lithium carbide (Li₂C₂) (space group Immm, no. 71) by HSE06 => calculated E_g^dir 4.72 eV
ScIn3O6 (space group Ia-3) by HSE06 => calculated E_g^dir 3.63 eV, calculated density 6.31 g/cc, formation energy with respect to competing phases 26 meV/atom
calcium erbium tantalum oxide (Ca₂ErTaO₆) (space group P2₁/c, no. 14) by HSE06 (remark: 4f levels left out) => calculated E_g^dir 5.74 eV
chromium tantalum oxide (CrTaO₄) (space group I4₁md, no. 109) by HSE06 => calculated E_g^dir 4.03 eV, calculated band gap with SOC 3.99 eV [experimental value: CrTaO4 (alloy, P42/mnm): band gap 2.82 eV (UV-vis diffuse reflectance)]
CsCdAs (space group P63/mmc) by HSE06 => calculated E_g^dir 0.55 eV
calcium tantalum oxide (CaTa₂O₆) (space group Pmc2₁, no. 26) by HSE06 => calculated E_g^dir 4.56 eV, calculated band gap with SOC 4.51 eV [experimental value: CaTa2O6 (phase not stated): band gap 4.0 eV]
Mg20Zn7Mn8O35 (space group R-3) by HSE06 => calculated E_g^dir 3.17 eV
Al2H6B3C3P5O20 (space group Cc) by HSE06 => calculated E_g^dir 6.56 eV, calculated density 2.32 g/cc, formation energy with respect to competing phases 40 meV/atom
GaAl3N4 (space group Cmcm) by HSE06 => calculated E_g^dir 4.72 eV, calculated density 3.88 g/cc, formation energy with respect to competing phases 41 meV/atom [experimental value: GaAl3N4 (alloy, P63mc): band gap 5.2 eV (film, doped, 295 K, photoluminescence)]
Sr₂Ge₄TeO₁₂ (space group P4/nbm, no. 125) by HSE06 => calculated E_g^dir 4.27 eV, calculated band gap with SOC 3.99 eV
radium indium protactinium oxide (Ra₂InPaO₆) (space group P3̄m1, no. 164) by r2SCAN => calculated E_g^dir 3.68 eV
iron oxide (Fe₂O₃) (space group C2/m, no. 12) by HSE06 => calculated E_g^dir 3.20 eV, calculated density 4.81 g/cc, formation energy with respect to competing phases 29 meV/atom [experimental value: Fe2O3 (corundum, R-3c): smallest direct gap 2.58 eV (photoelectrochemical spectral response); Fe2O3 (haematite, R-3c): density 5.2 g/cm³]